Calculations on SnSiGe2 [P3m1] (-1% biaxial strain in the (0001) plane) with GFN1-xTB (tight binding) yield a volume of 25.2 Å³ per atom.
With GW (G0W0@PBE), we obtain for Mg2CdZnO4 [P3m1] (+3.6% biaxial strain in the (11-20) plane) a calculated smallest direct gap of 1.493 eV.
Calculations on marcasite-type OsP2 [Pnnm, orthorhombic] (+1% uniaxial strain along [100]) with PBEsol yield a volume of 14.6 Å³ per atom. In the lab, unstrained OsP2 (Pnnm) shows a volume of 14.64 Å³/atom (diffraction).
With PBEsol, we obtain for LiTiO2 [R3m] a density of states within about 0.2 eV of the Fermi level of 0.370 states/eV per atom and a mean Fermi velocity of 4.087 10⁵ m/s.
With PET-OMat-S (machine-learned potential), we obtain for tetragonal MoFeIn [I4mm, tetragonal] a bulk modulus of 133 GPa.
With PBE+D3(BJ), we obtain for alpha-SnO [P4/nmm] (+2% biaxial strain in the (001) plane, other dimensions held) an energy relative to the unstrained cell of 6.667 meV/atom and a mean in-plane stress, positive in tension of 3.253 GPa.
With revPBE, we obtain for hcp Ti (+1.5% uniaxial strain along [1-100]) (remark: doubtful) a mean Fermi velocity of 2.504 10⁵ m/s.
With r2SCAN+rVV10, we obtain for orthorhombic Cd3SeTe2 [Imm2, orthorhombic] (+0.75% biaxial strain in the (010) plane) a hole mass (harmonic mean over directions) of 0.213 m_e, an energy relative to the unstrained cell of 0.632 meV/atom and a mean in-plane stress, positive in tension of 0.513 GPa.
With PBEsol, we obtain for MgBi2TiO6 [R-3] a lowest optical phonon at the zone centre (negative if imaginary) of 54.27 cm⁻¹.
Calculations on cubic Sn3N4 [I-43d, cubic] with PBE0@PBE yield a calculated band gap of 1.26 eV. In the lab, Sn3N4 (γ, spinel, Fd-3m) shows a band gap of 1.6 eV (direct, approximate).
Calculations on rock-salt TaC [Fm-3m] with rSCAN yield a density of states within about 0.2 eV of the Fermi level of 0.304 states/eV per atom and a mean Fermi velocity of 9.984 10⁵ m/s.
Calculations on rhombohedral In8TeSSe6 [R3m, rhombohedral] (-1% biaxial strain in the (0001) plane) with PET-OMat-S+D3(BJ) (machine-learned potential) yield a volume of 29.4 Å³ per atom.
Calculations on monoclinic NaSb [P2_1/c, monoclinic] (-1.6% biaxial strain in the (100) plane) with r2SCAN yield a hole mass (harmonic mean over directions) of 0.852 m_e, an energy relative to the unstrained cell of 2.454 meV/atom and a mean in-plane stress, positive in tension of -0.848 GPa.
Calculations on GeSi7C8 [R3m] with GFN1-xTB (tight binding) yield a mean electron mass of 0.65 electron masses.
Calculations on a freestanding sheet of CeTe3 with MS2 yield a largest spin moment on one atom of 0.684 μB.
With PBEsol, we obtain for a freestanding sheet of PtTe a work function of 4.63 eV.
Calculations on monoclinic AlB5N6 [Cm, monoclinic] (+2.4% biaxial strain in the (001) plane) with HSE06@PBE yield a calculated band gap of 6.26 eV.
With GFN1-xTB (tight binding), we obtain for rhombohedral SnGeSi8C10 [R3m, rhombohedral] a volume of 11.6 Å³ per atom.
Calculations on tetragonal PdFe [P4/mmm, tetragonal] (on the lattice of NiFe) with EAM (force field) yield a bulk modulus of 330 GPa.
With PBE, we obtain for monoclinic CuAg2TeS3I [Cm, monoclinic] (remark: doubtful) a calculated band gap of 0.73 eV.
With rev-vdW-DF2, we obtain for a freestanding sheet of WS2 a calculated smallest direct gap of 1.899 eV.
With PET-MAD-S 1.6 (machine-learned potential), we obtain for LaAg2In [Fm-3m] (+1.5% biaxial strain in the (110) plane) a volume of 23.5 Å³ per atom. Measurements on unstrained LaAg2In (Fm-3m) find a volume of 22.90 Å³/atom (diffraction).
With LDA, we obtain for a freestanding sheet of MoS2 (+3.6% biaxial strain in its plane) an ionization potential of 5.77 eV.
Calculations on orthorhombic HfZr3S8 [Amm2, orthorhombic] with HSE06@PBE yield a calculated smallest direct gap of 1.994 eV.